{"formula": "KBeBO3", "sg": "C2/m", "xc": "r2SCAN+rVV10", "atomic volume [Å³ per atom]": 12}
{"formula": "potassium mercury scandium selenide KHgScSe3", "sg": "P21/m", "xc": "r2SCAN+rVV10", "atomic volume [Å³ per atom]": 28}
{"formula": "Y2RuI2", "sg": "P21/m", "case": "no spin", "xc": "r2SCAN+rVV10", "atomic volume [Å³ per atom]": 30}
{"formula": "scandium niobium tin boride ScNbSnB2", "sg": "Amm2", "xc": "r²SCAN", "atomic volume [Å³ per atom]": 15}
{"formula": "potassium gold mercury hydride KAuHg2H2", "sg": "Immm", "xc": "r2SCAN+rVV10", "atomic volume [Å³ per atom]": 22}
{"formula": "AgAsS2", "sg": "C2/c", "xc": "r²SCAN", "atomic volume [Å³ per atom]": 21, "observed": "AgAsS2 (R-3): volume 21.44 Å³/atom (diffraction)"}
{"formula": "SrNi2Ge", "sg": "Cmcm", "xc": "r²SCAN", "atomic volume [Å³ per atom]": 19}
{"formula": "La3Th", "sg": "Pm-3n", "xc": "r2SCAN+rVV10", "atomic volume [Å³ per atom]": 34}
{"formula": "strontium thallium nitride Sr3TlN", "sg": "Pm-3m", "xc": "r²SCAN", "atomic volume [Å³ per atom]": 29}
{"formula": "Tl-Bi compound Tl3Bi", "sg": "R-3m", "xc": "r²SCAN", "atomic volume [Å³ per atom]": 31}
{"formula": "vanadium aluminum germanide VAl3Ge", "sg": "R-3m", "xc": "r²SCAN", "atomic volume [Å³ per atom]": 19}
{"formula": "LiMoSiAs", "sg": "P4/nmm", "xc": "r²SCAN", "atomic volume [Å³ per atom]": 14}
{"formula": "RbK(IO3)2", "sg": "R3", "xc": "r²SCAN", "atomic volume [Å³ per atom]": 18}
{"formula": "Ti3O2F", "sg": "P4/mmm", "xc": "r²SCAN", "atomic volume [Å³ per atom]": 12}
{"formula": "barium cadmium selenide Ba2CdSe3", "sg": "Pnma", "xc": "r2SCAN+rVV10", "atomic volume [Å³ per atom]": 31, "observed": "volume 30.79 Å³/atom (diffraction)"}
{"formula": "ordered TaPtGa0.5Al0.5", "sg": "R3m", "xc": "HSE06", "atomic volume [Å³ per atom]": 18}
{"formula": "ZrSiI", "sg": "P4/nmm", "xc": "r2SCAN+rVV10", "atomic volume [Å³ per atom]": 24}
{"formula": "Y2CH2", "sg": "P-3m1", "xc": "r²SCAN", "atomic volume [Å³ per atom]": 14, "observed": "volume 13.88 Å³/atom (diffraction)"}
{"formula": "CsCrF7", "sg": "R3", "xc": "r2SCAN+rVV10", "atomic volume [Å³ per atom]": 15}
{"formula": "(NF4)(HF2)", "sg": "I-4m2", "xc": "r²SCAN", "atomic volume [Å³ per atom]": 13}
{"formula": "Ca2ReO5(CN)", "sg": "P1", "xc": "r2SCAN+rVV10", "atomic volume [Å³ per atom]": 16}
{"formula": "KCdAs3O6", "sg": "R3", "xc": "r²SCAN", "atomic volume [Å³ per atom]": 18}
{"formula": "gold iridium telluride AuIrTe4", "sg": "P2/m", "xc": "r2SCAN+D4", "atomic volume [Å³ per atom]": 27}
{"formula": "lithium samarium antimonide Li3SmSb2", "sg": "P-3m1", "xc": "r²SCAN", "atomic volume [Å³ per atom]": 22}
{"formula": "strontium calcium germanide Sr2Ca3Ge3", "sg": "I4cm", "xc": "r²SCAN", "atomic volume [Å³ per atom]": 30}
{"formula": "Li-Sc-Mg-Sn compound LiScMg2Sn2", "sg": "P-4m2", "xc": "r²SCAN", "atomic volume [Å³ per atom]": 25}
{"formula": "Sr-Cu compound SrCu", "sg": "P63/mmc", "xc": "PBEsol", "atomic volume [Å³ per atom]": 30}
{"formula": "magnesium gallium niobium oxide Mg2GaNbO6", "sg": "R3", "xc": "r²SCAN", "atomic volume [Å³ per atom]": 10}
{"formula": "potassium tin arsenide KSnAs", "sg": "P63mc", "xc": "r2SCAN+rVV10", "atomic volume [Å³ per atom]": 31, "observed": "volume 31.21 Å³/atom (diffraction)"}
{"formula": "Li-Au-Zn-In compound Li5Au5Zn6In4", "sg": "I-4", "xc": "r²SCAN", "atomic volume [Å³ per atom]": 16}
{"formula": "lead selenide PbSe", "sg": "Cmcm", "xc": "r2SCAN+rVV10", "atomic volume [Å³ per atom]": 28, "observed": "PbSe (Fm-3m): volume 28.71 Å³/atom (diffraction)"}
{"formula": "BiBrF2", "sg": "C2/m", "xc": "optB86b-vdW", "atomic volume [Å³ per atom]": 22}